Computed values

Crystal	Symmetry	Functional	Enthalpy of formation [eV per atom]	measured
ZnCrZr₂	P4/mmm, No. 123	r²SCAN	-0.1	-
YSc4Pt5	P4/mmm	r²SCAN	-1.3	-
PdRuW	Cmcm, No. 63	r²SCAN	0.0	-
MnMgP	Pnma, No. 62	r²SCAN	-0.6	-
Ta4MoSe9S	R3m	r2SCAN+rVV10	-0.9	-
In₃Pd₁₂Co	P4/mmm, No. 123	r²SCAN	-0.4	-
C₄H₁₄N₂O₁₆Se₆Zn₂	P-1, No. 2	r2SCAN+rVV10	-0.7	-
Sr4Ca4Mg	I4/mmm	r²SCAN	0.0	-
Zn₃IrSr	C2/m, No. 12	r²SCAN	-0.4	-
Pt₂Eu₃	R-3, No. 148	r²SCAN	-1.0	-
calcium metaniobate	C2/m, No. 12	r²SCAN	-3.1	CaNb2O6 (Pbcn): formation enthalpy -2664 kJ/mol (powder, 298.15 K)
Pd₃IrMg₄	P4/mmm, No. 123	r²SCAN	-0.6	-
IrHfGe	P-62m, No. 189	r²SCAN	-0.9	-
LaKTe₄	P4/nbm, No. 125	r2SCAN+rVV10	-1.2	-
PuNaAs₂O₇	P1, No. 1	r²SCAN	-2.0	-
Ir₂Ni	I4/mmm, No. 139	r²SCAN	0.0	-
Pa₄NiO₁₀	P-1, No. 2	r2SCAN+U	-3.6	-
C₁₀H₁₆N₄O₈P₂	P-1, No. 2	r2SCAN+rVV10	-0.7	-
Zn₂Rh₂Sr	I4/mmm, No. 139	r²SCAN	-0.4	-
NpRb₂F₆	P-31m, No. 162	r²SCAN	-3.6	-
Li₂KCsSe₂	P4mm, No. 99	r2SCAN+rVV10	-1.4	-
GaCu₂TbSr₂O₇	Ima2, No. 46	r²SCAN	-2.4	-
BaSr4Al9	R-3m	r²SCAN	-0.3	-
RuCrLaP₂	I-4m2, No. 119	r²SCAN	-1.0	-